## SrMgCr2O8 (space group I-4m2)
GGA-PBEsol results
average volume per atom: 13.4 Å³ per atom

## CrPt5P (space group P4/mmm), spins alternating (001) planes
GGA-PBEsol results
average volume per atom: 14.8 Å³ per atom

## ScTa6Nb2 (space group P-3m1), +1% uniaxial strain along [11-20]
GGA-PBEsol results
average volume per atom: 18.1 Å³ per atom

## ordered Hg₀.₅Mg₀.₂₅Zn₀.₂₅Se (space group Ama2)
r²SCAN results
average volume per atom: 26.9 Å³ per atom

## O (space group P42/mnm), at 2 GPa
HSE06+D3 results
average volume per atom: 15.1 Å³ per atom

## Sc₆TeO₄ (space group C2/m)
r²SCAN+rVV10 results
average volume per atom: 14.5 Å³ per atom

## ordered Mg₀.₅Zn₀.₅Na₂SiSe₄ (space group Amm2), at 1 gigapascals
MACE-MPA-0 (machine-learned potential) results
average volume per atom: 26.9 Å³ per atom

## Lu6Se5 (space group C2/m), -1.6% biaxial strain in the (001) plane
PET-OMat-S (machine-learned potential) results
average volume per atom: 23.3 Å³ per atom

## SnWBa₄O₈ (space group P4/mmm)
GGA-PBEsol results
average volume per atom: 15.7 Å³ per atom

## Al₂In₃B₃P₈ (space group P222), (010) biaxial strain, ε = +2%
GGA-PBEsol results
average volume per atom: 18.6 Å³ per atom

## Sn₄VS₄Se₆ (space group P3m1)
rev-vdW-DF2 results
average volume per atom: 23.8 Å³ per atom

## BaTeCl (space group C2/m)
DFT-LDA results
average volume per atom: 31.7 Å³ per atom

## MgSn₂Pb₂S₅ (space group R3m), at 4 gigapascals
PET-OMAD-S (machine-learned potential) results
average volume per atom: 21.8 Å³ per atom

## scheelite-type strontium molybdate (space group I4₁/a)
r²SCAN results
average volume per atom: 14.7 Å³ per atom
measured: volume = 14.59 Å³/atom (diffraction)

## Al₄Pd₅La (space group P4/mmm)
HSE03 results
average volume per atom: 16.0 Å³ per atom

## AlB2-type HfB2 (space group P6/mmm)
r²SCAN results
average volume per atom: 9.9 Å³ per atom
measured: volume = 9.90 Å³/atom (diffraction)

## LaFeC2 (space group Cc)
r²SCAN results
average volume per atom: 13.9 Å³ per atom

## PtLaMg (space group C2/m), at 2 gigapascals
BEEF-vdW results
average volume per atom: 24.5 Å³ per atom

## ordered In₀.₄Ga₀.₄Al₀.₂Sb (space group C222₁), (001) biaxial strain, ε = +1%
PET-OMat-S (machine-learned potential) results
average volume per atom: 32.9 Å³ per atom

## Ga₃CdZn₂Sr₃Ba₃ (space group Imm2)
HSE results
average volume per atom: 33.0 Å³ per atom

## Cs2Ge2Se5 (space group P21/c)
HSE results
average volume per atom: 40.2 Å³ per atom

## CdPbMg2O4 (space group Pmm2)
rev-vdW-DF2 results
average volume per atom: 16.6 Å³ per atom

## Mg6SnSiNF (space group F-43m), -0.8% uniaxial strain along [111]
revTPSS results
average volume per atom: 16.4 Å³ per atom

## Sb₂RuFeO₆ (space group Cm)
r²SCAN results
average volume per atom: 13.4 Å³ per atom

## ordered Sn₀.₅Ge₂.₅N₄ (space group F4̄3m)
PET-OMAD-S (machine-learned potential) results
average volume per atom: 10.5 Å³ per atom

## ordered Cs₀.₅Rb₀.₅Li₂As (space group Pmm2)
GGA-PBEsol results
average volume per atom: 25.3 Å³ per atom

## A15 triniobium aluminide (space group Pm3̄n)
r²SCAN+SOC results
average volume per atom: 17.4 Å³ per atom

## Al₂HgPo₄ (space group I4̄)
HSE results
average volume per atom: 35.6 Å³ per atom

## Fe₃Mn₂Ge (space group P6₃/mmc)
HSE results
average volume per atom: 14.5 Å³ per atom

## IrSb (space group F4̄3m)
r²SCAN results
average volume per atom: 25.3 Å³ per atom

## AlAgMgSe₃ (space group Cm), -3% strain applied along the [010] axis
HSE results
average volume per atom: 25.0 Å³ per atom

## GaCoGe (space group P4/nmm), (001) biaxial strain, ε = -1.2%
MACE-MPA-0 (machine-learned potential) results
average volume per atom: 14.1 Å³ per atom